DFT results

* wurtzite magnesium oxide (P63mc): PBEsol volume 11.9 Å³ per atom [observed: MgO (Fm-3m): volume = 9.35 Å³/atom (300 K, diffraction)]
* FeNNi (P4/mmm), +1% isotropic strain within the (001) plane: PBEsol volume 9.4 Å³ per atom
* AlTaSe4 (I41md): SevenNet-0 (machine-learned potential) volume 23.9 Å³ per atom
* Hf3Nb2C5 (R-3m), +0.8% biaxial strain in the (0001) plane: LDA volume 11.7 Å³ per atom
* NbO5Ta (P1), ordered P1 structure with 67% unlike-atom pairs: optB88-vdW (remark: doubtful: the cells may differ in a second way, such as a distortion that only some of them made, so their differences needn't come from the stated change) volume 14.1 Å³ per atom
* Al4GaP5 (Imm2), under 0.5 GPa: PET-OMAD-S (machine-learned potential) volume 20.3 Å³ per atom
* Ge2S5SiSr (Cm): PBE volume 22.9 Å³ per atom
* AsPt2Sb (P-6m2), +2% isotropic strain within the (0001) plane: PBEsol volume 19.7 Å³ per atom
* FeS2Se2Zr2 (Cm), +0.5% isotropic strain within the (001) plane: PBE volume 21.6 Å³ per atom
* LiOsO3 (R-3c), +1.5% biaxial strain in the (0001) plane: PBEsol volume 9.9 Å³ per atom
* CdMg2Se4Zn (Pm), under uniaxial strain of +2% in the [100] direction: PBE volume 27.0 Å³ per atom
* NbV (Cmmm), +2.4% isotropic strain within the (010) plane: PBE volume 16.2 Å³ per atom
* CoMn (R-3m): PET-OMat-S (machine-learned potential) volume 10.4 Å³ per atom
* Ba2O6SnZr (P4/mmm), under uniaxial strain of -2% in the [001] direction: PBEsol volume 14.3 Å³ per atom
* Co3Mn3Ni4 (P4mm): MACE-MPA-0 (machine-learned potential) volume 11.5 Å³ per atom
* β-tridymite silica, +1.2% isotropic strain within the (0001) plane: Vashishta (force field) volume 17.5 Å³ per atom [observed: unstrained SiO2 (P63/mmc): volume = 15.23 Å³/atom (diffraction)]
* Sr2TaVO7 (Cmcm): PBE+U volume 13.4 Å³ per atom
* HgMnSSe (Cm), +4.5% isotropic strain within the (001) plane: PET-OMat-S (machine-learned potential) (remark: doubtful) volume 27.7 Å³ per atom
* Al2LaO6Sc (P4/mmm), under 5 GPa: PET-MAD-S 1.6 (machine-learned potential) volume 9.9 Å³ per atom
* C3Mo2W (P-6m2), under 9 GPa: r2SCAN volume 10.1 Å³ per atom
* Cd3Se4Zn (P3m1), -0.75% isotropic strain within the (0001) plane: MACE-MPA-0 (machine-learned potential) volume 28.3 Å³ per atom
* NiSiV (F-43m): PET-OMat-S (machine-learned potential) volume 13.6 Å³ per atom
* Ge2SiC (P3m1), at 1 GPa: rev-vdW-DF2 volume 16.2 Å³ per atom
* C5GeSi5Sn (Pm), +1% isotropic strain within the (001) plane: PBEsol volume 12.6 Å³ per atom
* gallium selenide (P-6m2), under uniaxial strain of +2.4% in the [11-20] direction: PET-OMAD-S+D3(BJ) (machine-learned potential) volume 23.1 Å³ per atom [observed: unstrained GaSe (P-6m2): volume = 24.14 Å³/atom (diffraction)]
* SnGe3S2Se2 (Pm), -1.6% biaxial strain in the (001) plane: rev-vdW-DF2 volume 22.8 Å³ per atom
* Co6Ge6Ti (P6/mmm), -2% isotropic strain within the (11-20) plane: PBE volume 12.8 Å³ per atom
* TaC (P3m1), at 4.5 GPa: PBE volume 13.8 Å³ per atom [observed: TaC (Fm-3m) at ambient pressure: volume = 11.04 Å³/atom (diffraction)]
* W3Al (Immm), +2.4% uniaxial strain along [001]: EAM (force field) volume 16.7 Å³ per atom
* potassium nitrate phase IV: LDA volume 13.9 Å³ per atom [observed: volume = 15.96 Å³/atom (298 K, diffraction)]
* CuO3W (Pm-3m): PBE volume 11.7 Å³ per atom
* GeS3Zn (R3m): rev-vdW-DF2 volume 19.6 Å³ per atom